* ordered Mg0.125Cd0.125Zn0.75O (P3m1, trigonal), neutral vacant O site (site 4 of 4), 32-atom supercell: r²SCAN theoretical largest gap near E_F 1.312 eV, theoretical occupied-unoccupied gap 1.312 eV
* CuSi2P3 (Cc), Ge substituting for P (site 3 of 3), 1 in 18: r²SCAN theoretical largest gap near E_F 0.482 eV, theoretical occupied-unoccupied gap 0.000 eV
* KGa3 (F222, orthorhombic): TM theoretical largest gap near E_F 0.289 eV, theoretical occupied-unoccupied gap 0.289 eV
* Mg5P8 (C2/m), Be substituting for Mg (site 3 of 3), 1 in 20: LDA theoretical largest gap near E_F 0.414 eV, theoretical occupied-unoccupied gap 0.414 eV
* alpha-SnS (Pnma): TASK theoretical largest gap near E_F 1.752 eV, theoretical occupied-unoccupied gap 1.752 eV; vs experiment: band gap = 1.08 eV (orthorhombic, single crystal, 300 K, indirect, optical absorption)
* MoReS4 (Pm, monoclinic): HSE06+D3(BJ) (remark: doubtful) theoretical largest gap near E_F 0.699 eV
* geikielite (magnesium titanate), Hf substitutional on Mg, site fraction 1/8: LDA+U theoretical largest gap near E_F 3.285 eV, theoretical occupied-unoccupied gap 0.168 eV; vs experiment: undoped MgTiO3 (geikielite, R-3): band gap = 3.7 eV
* H8CdCuO4Cl4 (P-1): r²SCAN theoretical largest gap near E_F 2.422 eV, theoretical occupied-unoccupied gap 1.437 eV
* CaScAsO (Pmma), neutral As-on-Sc antisite, 32-atom cell: r2SCAN+D3(BJ) theoretical largest gap near E_F 0.642 eV, theoretical occupied-unoccupied gap 0.642 eV
* SnPtS4 (P-3m1): HSE06+D3(BJ) theoretical largest gap near E_F 1.168 eV, theoretical occupied-unoccupied gap 1.168 eV
* KTlS3 (Cc), N substituting for S (next to 2 S), 1 in 18: DD-RSH-CAM theoretical largest gap near E_F 1.998 eV, theoretical occupied-unoccupied gap 1.998 eV, net magnetic moment of the simulation cell (spin only) 1 Bohr magnetons, maximum atom-resolved spin moment 0.463 Bohr magnetons
* Cu2CrSe4, sheet: HSE06 theoretical largest gap near E_F 0.996 eV, theoretical occupied-unoccupied gap 0.996 eV
* scheelite-type lutetium orthovanadate, Ag substitutional on vanadium, site fraction 1/4: HISS (remark: doubtful) theoretical largest gap near E_F 2.563 eV; vs experiment: undoped LuVO4 (I41/amd): band gap = 3.76 eV (optical absorption)
* potassium hexahydridosilicate (K2SiH6) (P-3m1, trigonal): HSE06 theoretical largest gap near E_F 2.749 eV, theoretical occupied-unoccupied gap 2.749 eV
* NaGeCl3 (R3c, rhombohedral), neutral vacant Ge site, 30-atom supercell: r2SCAN50 (remark: doubtful) theoretical largest gap near E_F 5.099 eV
* CaSnO3 (Pnma), Na substituting for Ca, 1 in 8: HSE06 theoretical largest gap near E_F 3.582 eV, theoretical occupied-unoccupied gap 0.193 eV, net magnetic moment of the simulation cell (spin only) 1 Bohr magnetons, maximum atom-resolved spin moment 0.363 Bohr magnetons; vs experiment: undoped CaSnO3 (Pnma): band gap = 4.4 eV (powder, diffuse reflectance)